Calculated properties

formula & space group & case & method & remark & result & experiment \\
\hline
Sn6GeSi3 & Cm & - & DFT-PBEsol & - & volume 28.5 Å3/atom & - \\
Hf$_{2}$GeSiO$_{8}$ & Pm, No. 6 & - & MACE-MPA-0 (machine-learned potential) & - & lowest zone-centre optic mode frequency (negative when imaginary) 91.94 cm^-1 & - \\
Ge2SSe & R-3m & - & DFT-PBEsol & - & volume 20.2 Å3/atom & - \\
hcp Cu & - & -2.4% biaxial strain in the (11-20) plane & PET-OMat-S (machine-learned potential) & - & volume 11.6 Å3/atom & unstrained Cu (Fm-3m): volume 11.49 Å³/atom (180 K, diffraction) \\
BaPbZr2O6 & Pmm2 & +3% biaxial strain in the (100) plane, other dimensions held & DFT-PBEsol & - & mean distance to the closest neighbouring atom 2.183 Å; shortest O nearest-neighbour distance 1.988 Å; longest O bond length in the first coordination shell 2.339 Å & - \\
PdNi$_{3}$Si$_{4}$ & Pm, No. 6 & - & GFN1-xTB (tight binding) & doubtful: it relaxed to a cell whose proportions differ from the given one's by over 8% & G$_{VRH}$ 27.92 GPa; Hill-averaged Young's modulus 76.67 GPa & - \\
IrPdNi2Ge4 & Pm & - & rSCAN & doubtful: it includes the strain energy of another functional's geometry & ΔE$_{f}$ -0.32 eV atom⁻¹ & - \\
NaY$_{2}$Zn$_{8}$In & Pmm2, No. 25 & -0.8% uniaxial strain along [001] & DFT-PBE & - & electronic density of states near the Fermi level (within about 0.4 eV) 0.489 states/eV per atom; ΔE vs. the undeformed cell 0.378 meV per atom; axial stress under uniaxial loading (tensile positive) -0.616 GPa & - \\
MgAl & R$\bar{3}$m, No. 166 & - & DFT-PBE & - & volume 19.9 Å3/atom & - \\
Ni$_{3}$Pd & Fm$\bar{3}$m, No. 225 & at 4 GPa & MEAM (force field) & - & volume 11.8 Å3/atom & - \\
ordered Sn$_{0.5}$Si$_{0.5}$O$_{2}$ & P$\bar{3}$m1, No. 164 & - & BLYP & - & calculated direct band gap 1.611 eV & - \\
LiCuH$_{2}$ & P4/mmm, No. 123 & - & DFT (LDA) & - & electronic density of states near the Fermi level (within about 0.2 eV) 0.070 states/eV per atom & - \\